First-principles data

| Compound | Space group | System | Method | Remark | Result | expt. |
|---|---|---|---|---|---|---|
| Ru-Rh-Ga compound RuRh2Ga3 | P4/mmm | - | optB88-vdW | - | D(E) averaged from about 0.4 eV below to about 0.4 eV above EF 0.381 states/eV per atom | - |
| Co-Ga-Al compound Co4GaAl3 | Pmmm | - | LDA+SOC | - | D(E) averaged from about 0.4 eV below to about 0.4 eV above EF 0.538 states/eV per atom | - |
| strontium silver copper silicide SrAgCuSi2 | F222 | - | HSE12s | - | D(E) averaged from about 0.4 eV below to about 0.4 eV above EF 0.271 states/eV per atom | - |
| Ba-Zn-Au compound Ba4ZnAu | P4/mmm | - | DFT-HSE06 | - | D(E) averaged from about 0.4 eV below to about 0.4 eV above EF 1.168 states/eV per atom; highest zone-center phonon frequency of the computed cell 97.73 cm^-1 | - |
| NbVF6 | I4/mmm | +1% uniaxial strain along [110] | DFT (LDA) | - | D(E) averaged from about 0.4 eV below to about 0.4 eV above EF 0.557 states/eV per atom; largest local magnetic moment (spin contribution) 2.221 μ_B | - |
| cubic titanium(IV) carbide | - | - | DFT (LDA) | - | D(E) averaged from about 0.4 eV below to about 0.4 eV above EF 0.156 states/eV per atom | - |
| Hf-Zn-In compound Hf2ZnIn | P4/mmm | - | HISS | - | D(E) averaged from about 0.4 eV below to about 0.4 eV above EF 0.608 states/eV per atom | - |
| Nb4S3Te5 | Cm | - | r²SCAN+D3(BJ) | - | D(E) averaged from about 0.4 eV below to about 0.4 eV above EF 0.532 states/eV per atom; highest zone-center phonon frequency of the computed cell 328.3 cm^-1; E_mix (ref. NbTe2 and NbS2, both P-3m1) 7.131 meV per atom | - |
| NbNi2 | Cmcm | - | AM05 | - | D(E) averaged from about 0.4 eV below to about 0.4 eV above EF 0.681 states/eV per atom | - |
| Sc-Cu-Ag compound Sc2CuAg | P4/mmm | - | DFT-PBEsol | - | D(E) averaged from about 0.4 eV below to about 0.4 eV above EF 0.931 states/eV per atom; VRH shear modulus G 35.97 GPa; polycrystalline Young's modulus (Hill) 95.74 GPa; highest zone-center phonon frequency of the computed cell 246.8 cm^-1; Poisson's ratio from the Hill-averaged bulk and shear moduli 0.331; vL (polycrystal) 4.868 km s⁻¹ | - |
| Ag-Cu-Al compound AgCuAl4 | P4/mcc | - | DFT-HSE06 | - | D(E) averaged from about 0.4 eV below to about 0.4 eV above EF 0.274 states/eV per atom | - |
| Sc3Ti3Ru2Al4 | I4/mmm | +6.75% shear strain between [100] and [001] | DFT-r2SCAN | - | D(E) averaged from about 0.4 eV below to about 0.4 eV above EF 0.706 states/eV per atom; energy relative to the unstrained structure 20.12 meV per atom; shear stress component 5.824 GPa | - |
| NiFe | C2/m | - | WC | - | D(E) averaged from about 0.4 eV below to about 0.4 eV above EF 0.846 states/eV per atom; electron spin polarization in an energy window around EF -17.15 %; largest local magnetic moment (spin contribution) 2.518 μ_B | Fe0.5Ni0.5 (alloy, Fm-3m): ordered moment = 2.54 μB (single crystal, for Fe, 300 K, disordered, neutron scattering) |
| Mg-Nb-Pd-Au compound Mg4Nb2Pd3Au3 | I4/mmm | - | DFT (LDA) | - | D(E) averaged from about 0.4 eV below to about 0.4 eV above EF 0.525 states/eV per atom | - |
| La2Ni2AsSb | Amm2 | - | DFT-r2SCAN | - | D(E) averaged from about 0.4 eV below to about 0.4 eV above EF 0.506 states/eV per atom; highest zone-center phonon frequency of the computed cell 250.9 cm^-1 | - |
| Sr-Ca-Rh-Sn compound SrCa3Rh4Sn4 | I4mm | - | DFT-HSE06 | - | D(E) averaged from about 0.4 eV below to about 0.4 eV above EF 0.480 states/eV per atom; E_mix (ref. SrRhSn and CaRhSn, both P4/nmm) 4.188 meV per atom | - |
| YRhNiIn | Imm2 | - | DFT (LDA) | - | D(E) averaged from about 0.4 eV below to about 0.4 eV above EF 0.690 states/eV per atom | - |
| calcium tungsten nitride Ca3W2N6 | I4/mmm | (001) biaxial strain, ε = -3.6% | DFT-r2SCAN | - | D(E) averaged from about 0.4 eV below to about 0.4 eV above EF 0.090 states/eV per atom; energy relative to the unstrained structure 41.05 meV per atom; mean in-plane normal stress in the tension-positive convention -13.64 GPa | - |
| Y-Ni-Al compound Y3NiAl4 | Im-3m | - | DFT-PBEsol | - | D(E) averaged from about 0.4 eV below to about 0.4 eV above EF 0.782 states/eV per atom; highest zone-center phonon frequency of the computed cell 312.5 cm^-1 | - |
| Fe4Ge3SiY2 | Amm2 | - | DFT-r2SCAN | doubtful: it relaxed to a cell whose proportions differ from the given one's by over 8% | D(E) averaged from about 0.4 eV below to about 0.4 eV above EF 0.411 states/eV per atom; electron spin polarization in an energy window around EF -19.49 %; VRH shear modulus G 63.28 GPa; polycrystalline Young's modulus (Hill) 161.1 GPa; highest zone-center phonon frequency of the computed cell 386.4 cm^-1; largest local magnetic moment (spin contribution) 2.745 μ_B | - |
| Al5As3In2N4 | Cm | lattice parameters set to In2Ga5N4As3 values | DFT-HSE06 | - | D(E) averaged from about 0.4 eV below to about 0.4 eV above EF 0.043 states/eV per atom | - |
| Ge2P3PbW6 | Cmm2 | - | OFR2 | - | D(E) averaged from about 0.4 eV below to about 0.4 eV above EF 0.457 states/eV per atom | - |
| Pd-Cd compound PdCd | Pmma | lattice parameters set to PdAg values | vdW-DF-C09 | - | D(E) averaged from about 0.4 eV below to about 0.4 eV above EF 0.280 states/eV per atom | - |
| Pd-Cu-Au-In compound Pd3CuAu2In6 | R-3 | - | r²SCAN+D3(BJ)+SOC | - | D(E) averaged from about 0.4 eV below to about 0.4 eV above EF 0.390 states/eV per atom; E_mix (ref. PdAuIn2 and PdCuIn2, both P-3m1) 8.109 meV per atom | - |
| Be4O3Te | P-43m | - | DFT (LDA) | - | D(E) averaged from about 0.4 eV below to about 0.4 eV above EF 0.126 states/eV per atom | - |
| C5Ge11 | P3m1 | - | vdW-DF-cx | - | D(E) averaged from about 0.4 eV below to about 0.4 eV above EF 0.172 states/eV per atom | - |
| lanthanum nickel platinum silicide La2NiPtSi2 | Pc | - | DFT-HSE06 | - | D(E) averaged from about 0.4 eV below to about 0.4 eV above EF 0.525 states/eV per atom; highest zone-center phonon frequency of the computed cell 319.1 cm^-1; E_mix (ref. LaNiSi and LaPtSi, both I41md) 1.613 meV per atom | - |
| monoclinic wolframite-type cupric tungstate | - | (010) biaxial strain, ε = +3% | LDA+SOC | not the ground state | D(E) averaged from about 0.4 eV below to about 0.4 eV above EF 0.279 states/eV per atom; largest local magnetic moment (spin contribution) 0.512 μ_B; magnitude of the largest atomic orbital magnetic moment 0.046 μ_B | unstrained CuWO4 (P-1): ordered moment = 0.67 μB (for Cu) |
| rhombohedral Ir3Te8 | - | - | DFT-HSE06 | - | D(E) averaged from about 0.4 eV below to about 0.4 eV above EF 0.284 states/eV per atom | - |
| V-Ti-Re compound V9TiRe2 | Cmmm | - | DFT-r2SCAN | - | D(E) averaged from about 0.4 eV below to about 0.4 eV above EF 1.235 states/eV per atom; VRH shear modulus G 52.36 GPa; polycrystalline Young's modulus (Hill) 145.4 GPa; highest zone-center phonon frequency of the computed cell 298.7 cm^-1; E_mix (ref. V3Re and V3Ti, both P4/mmm) -0.877 meV per atom; Poisson's ratio from the Hill-averaged bulk and shear moduli 0.388 | - |
| lithium hafnium selenide LiHfSe2 | P-3m1 | - | rSCAN | - | D(E) averaged from about 0.4 eV below to about 0.4 eV above EF 0.362 states/eV per atom | - |
| tantalum niobium sulfide Ta3NbS8 | R-3m | - | DFT (LDA) | - | D(E) averaged from about 0.4 eV below to about 0.4 eV above EF 0.475 states/eV per atom | - |